First-principles data

## S (R-3m)
PBE+D4 results
volume: 16.5 Å³/atom
measured: S (Fddd): volume = 25.76 Å³/atom (298 K, diffraction)

## CuFe2Co2Ni7 intermetallic (P-4m2), [110], [001] shear strain component = +3.38%
MACE-MPA-0 (machine-learned potential) results
energy relative to the unstrained cell: 5.245 meV/atom
shear stress: 4.443 GPa

## rubidium zirconium platinum bromide (Rb4ZrPtBr12) (P-3m1)
HSE06 results
calculated smallest direct gap: 2.521 eV

## lead bismuth oxide (PbBiO3) (Pm-3m)
PBEsol results
energy of formation: -0.97 eV/atom

## zinc tin sulfide (ZnSnS3) (P3m1), P3m1 symmetry prior to optimization
PBE+D3 results
calculated band gap: 0.28 eV

## Hf2Ag intermetallic (I4/mmm)
PBEsol results
resistivity times mean free path, ρλ (in the basal plane): 19.37 10⁻¹⁶ Ω m²
resistivity times mean free path, ρλ (along c): 18.01 10⁻¹⁶ Ω m²

## W2PtNi intermetallic (C2/m)
MACE-MPA-0 (machine-learned potential) results
bulk modulus: 268 GPa

## I2OSr2 (Cmmm)
SCAN results
remark: doubtful: it includes the strain energy of another functional's geometry
energy of formation: -2.27 eV/atom

## BrF5Li6 (P2/m), at 6 GPa
GLLB-SC results
calculated smallest direct gap: 6.597 eV

## GeHf2Si3V2 (Pm), using the Hf2Ti2Si3Ge cell parameters
PBEsol results
density of states within about 0.2 eV of the Fermi level: 0.722 states/eV per atom

## O2Ti-II (Pbcn), biaxial ε_∥ = -1.2%, (010) plane
PET-OMat-S (machine-learned potential) results
energy relative to the unstrained cell: 3.425 meV/atom
mean in-plane stress, positive in tension: -4.373 GPa

## ordered Si0.5Ge0.5 (P-6m2), uniaxial strain ε = +0.8% along [11-20]
HSEsol results
calculated smallest direct gap: 0.686 eV

## orthorhombic ZnSiN2 (Pna21), +1% biaxial strain in the (010) plane
PBE results
energy relative to the unstrained cell: 2.524 meV/atom
mean in-plane stress, positive in tension: 3.866 GPa

## Mn2FeNi3 intermetallic (Pmmm), [010], [100] shear strain component = +2.25%
MEAM (force field) results
remark: doubtful: it relaxed to a cell whose proportions differ from the given one's by over 8%
energy relative to the unstrained cell: 1.508 meV/atom
shear stress: 1.837 GPa

## yttrium copper germanide (YCu2Ge2) (I4/mmm)
SCAN results
remark: doubtful: it includes the strain energy of another functional's geometry
energy of formation: -0.61 eV/atom

## GeHf4O16Si2Sn (P-4m2)
LDA results
calculated smallest direct gap: 3.631 eV

## TlVC2 (R3m)
PBE results
volume: 14.8 Å³/atom

## zirconium oxide (ZrO2) (Pca21), biaxial ε_∥ = +0.5%, (001) plane
PBEsol results
lowest optical phonon at the zone centre (negative if imaginary): 123.1 cm⁻¹

## tantalum silicide (Ta2Si) (I4/mcm), biaxial ε_∥ = -1.5%, (100) plane
PBE results
calculated band gap: 0.00 eV
measured: unstrained Ta2Si (I4/mcm): band gap = 0 eV (metallic, no gap)

## cubic perovskite AlLaO3, biaxial ε_∥ = +1%, (001) plane
HSE06 results
calculated smallest direct gap: 4.870 eV
measured: unstrained AlLaO3 (R-3c): band gap = 5.6 eV (single crystal, optical measurement)

## aluminum tantalum niobium oxide (Al2TaNbO8) (Cm), biaxial ε_∥ = +3.6%, (001) plane
PET-MAD-S 1.6 (machine-learned potential) results
energy relative to the unstrained cell: 33.84 meV/atom
mean in-plane stress, positive in tension: 11.98 GPa

## AlAs6B5 (Amm2)
LDA results
remark: doubtful
density of states within about 0.4 eV of the Fermi level: 0.074 states/eV per atom

## ordered CuS0.5Se0.5 (P3m1)
BLYP results
energy of formation: -0.16 eV/atom

## strontium aluminum hafnium oxide (SrAl2HfO6) (Imm2)
MACE-MPA-0 (machine-learned potential) results
volume: 10.6 Å³/atom

## ordered In0.5Al0.5Sb (R3m)
LDA results
volume: 31.1 Å³/atom

## tantalum ruthenium nitride (Ta4Ru2N3) (C2/m)
PBEsol results
energy of formation: -0.70 eV/atom

## ordered HgS0.25Se0.75 (Cm)
LDA results
remark: doubtful
energy of formation: -0.23 eV/atom

## yttrium tantalum oxide (YTaO4) (P-4m2)
r²SCAN results
hole mass (harmonic mean over directions): 1.377 m_e

## TaNb2CN2 (P3m1), +1.5% biaxial strain in the (0001) plane
r2SCAN+rVV10 results
density of states within about 0.2 eV of the Fermi level: 0.395 states/eV per atom

## scandium indium gallium nitride (ScInGa2N4) (Pm), uniaxial strain ε = +1.5% along [100]
HSE06 results
calculated smallest direct gap: 2.483 eV

## InPS4 (I-4), +1.5% biaxial strain in the (100) plane
PBEsol results
energy relative to the unstrained cell: 1.456 meV/atom
mean in-plane stress, positive in tension: 0.636 GPa

## CsBa intermetallic (C2/m), uniaxial strain ε = +0.5% along [010]
PBEsol results
lattice constant a: 9.418 Å
lattice constant b: 28.51 Å
lattice constant c: 4.575 Å
density: 2.922 g/cm³
mean distance to the nearest neighbour: 4.480 Å
shortest distance from Cs to its first shell of neighbours: 4.394 Å